Computed values

With SevenNet-0 (machine-learned potential), we obtain for Hf6ZrTiO16 (hafnium zirconium titanium oxide) (Amm2) an average volume per atom of 11.2 Å³ per atom.
With PET-MAD-S 1.6+D3(BJ) (machine-learned potential), we obtain for Bi2Sb2SeTe5 (Cm) an average volume per atom of 32.9 Å³ per atom.
Calculations on BrKPTi (R3m) with GGA-PBEsol yield an average volume per atom of 23.4 Å³ per atom.
Calculations on In3AlN4 (indium aluminum nitride) (Pm) with GFN1-xTB (tight binding) yield an average volume per atom of 16.1 Å³ per atom.
With r2SCAN meta-GGA, we obtain for intermetallic Mg5Al2Zn (Amm2) an average volume per atom of 19.4 Å³ per atom.
Calculations on Ga2Te3 (gallium telluride) (R-3m) with GGA-PBEsol yield an average volume per atom of 25.5 Å³ per atom.
Calculations on Fe (Fm-3m) with GGA-PBEsol (remark: doubtful) yield an average volume per atom of 9.9 Å³ per atom. In experiments on it, the volume is 11.58 Å³/atom (diffraction).
With GGA-PBEsol, we obtain for In2Ga2AlAs5 (indium gallium aluminum arsenide) (Imm2) an average volume per atom of 24.8 Å³ per atom.
Calculations on AlBMo MAB phase with PET-OMAD-S (machine-learned potential) yield an average volume per atom of 11.5 Å³ per atom. When it is measured, the volume is 11.61 Å³/atom (diffraction).
Calculations on Ta2NbVO10 (tantalum niobium vanadium oxide) (Pm) with r2SCAN meta-GGA yield an average volume per atom of 16.4 Å³ per atom.
Calculations on intermetallic CoPtNiAl3 (Amm2) with SevenNet-l3i5 (machine-learned potential) yield an average volume per atom of 12.9 Å³ per atom.
Calculations on BaNbO6Sb (P312) with GGA-PBE yield an average volume per atom of 16.2 Å³ per atom.
With PET-OMat-S+D3(BJ) (machine-learned potential), we obtain for Mo2S3Se (C2/m) an average volume per atom of 18.1 Å³ per atom.
With SevenNet-l3i5 (machine-learned potential), we obtain for SrNi2Ge2 (strontium nickel germanide) (I4/mmm) an average volume per atom of 18.1 Å³ per atom.
Calculations on As4S3Se3 (Cm) with MACE-MPA-0+D3(BJ) (machine-learned potential) yield an average volume per atom of 23.2 Å³ per atom.
With r2SCAN meta-GGA, we obtain for Ag2AlInO16W4 (P2) an average volume per atom of 12.1 Å³ per atom.